Formula; Space group; Case; Method; Cell volume per atom [Å^3/atom]; experiment
InB₃Sb₂As₂; Amm2; -; MACE-MPA-0 (machine-learned potential); 19.5; -
Na2LaO6I; R-3; -; PBEsol; 13.8; -
Li₂Cs₂SeTe; P4mm; -; r2SCAN; 32.2; -
Zn₆SSe₄Te; P3m1; -; r2SCAN+rVV10; 22.8; -
GaZr₂; P6₃/mmc; -; r2SCAN; 20.0; GaZr2 (I4/mcm): volume = 20.39 Å³/atom (diffraction)
Mg₃HgTe₄; Amm2; -; r2SCAN; 34.2; -
Zn₃Pd₂Sc; P4mm; -; N12; 15.3; -
Zr6BSi2; P-62m; -; r2SCAN+rVV10; 18.6; -
Be₂SrP₂; I4/mmm; -; TM; 16.4; -
SnSi₇; Pmm2; external pressure of 1 GPa; PBEsol; 21.3; -
RuW₂Ta₂; C2/m; -; LDA; 15.7; -
BaLi₂S₂; I4/mmm; -; PBEsol+D3; 19.4; -
RbGdIn2I6; R3; -; HSE06; 49.9; -
AuPdSr₂N; P4/mmm; -; r2SCAN; 22.4; -
GaSb3Se4Te2; R3m; +0.8% biaxial strain in the (0001) plane; BEEF-vdW; 30.3; -
NiIr₂; P3̄m1; -; LDA; 12.9; -
LaRu2GeP; I4mm; -; optB88-vdW; 18.3; -
CdSc₂Si₂; P4/mbm; -; HSE06; 18.5; -
Cu₂BaS₂; I4₁/amd; -1% biaxial strain parallel to (001); PET-OMAD-S (machine-learned potential); 23.8; unstrained Cu2BaS2 (Pnma): volume = 19.67 Å³/atom (diffraction)
PbSiO3; Pm-3m; -; MACE-MPA-0 (machine-learned potential); 10.7; PbSiO3 (P2/c): volume = 14.93 Å³/atom (diffraction)
TlLaNa₂I₆; R3; -; r2SCAN; 43.4; -
ZnCdMg₂Se₄; Amm2; -; PET-MAD-S 1.6 (machine-learned potential); 26.0; -
AlTaCd₂B₈; P6/mmm; -; HSE06; 10.0; -
CoFeRe; P3m1; -; PET-OMat-S (machine-learned potential); 12.7; -